Simulation summary

Calculations on W3Ag2 [No. 69] with MACE-MPA-0 (machine-learned potential) yield a cell volume per atom of 17 A^3/atom. With PBE+D4, we obtain for the (110) surface of Li2AgAl [F-43m] (4.4 Å film) (remark: doubtful: it includes the strain energy of another functional's geometry) a surface energy γ of 1.0 J/m2. Calculations on the (110) surface of Ta2V [No. 139] (thickness t = 6.7 Å) with GGA-PBE yield a work function Φ of 4.9 eV. With GGA-PBE, we obtain for the (11-20) surface of ScHgGaO4 [R3m] (6.7 Å film) (remark: doubtful: it includes the strain energy of another functional's geometry) a surface energy γ of 0.8 J/m2. In the lab, bulk CoP2 (P21/c) shows a band gap of 0.34 eV (powder, temperature dependence of resistivity). Calculations on the (001) surface of CoP2 [P21/c] (10.2 Å film) with GGA-PBE yield a calculated band gap of 0.0 eV. With r2SCAN meta-GGA, we obtain for the (11-20) surface of NaBiS2 [R-3m] (8.0 Å film) an ionization energy of 4.9 eV. As measured, bulk PbSe0.5Te0.5 (alloy, Fm-3m) has a band gap of 0.3 eV (300 K, optical gap). With GGA-PBE, we obtain for the (11-20) surface of ordered PbSe0.5Te0.5 [No. 166] (thickness t = 8.8 Å) a calculated band gap of 0.9 eV. Calculations on the (0001) surface of beta-germanium nitride [No. 176] (thickness t = 7.8 Å) with PBE0@PBE yield a calculated Eg^dir of 2.506 eV.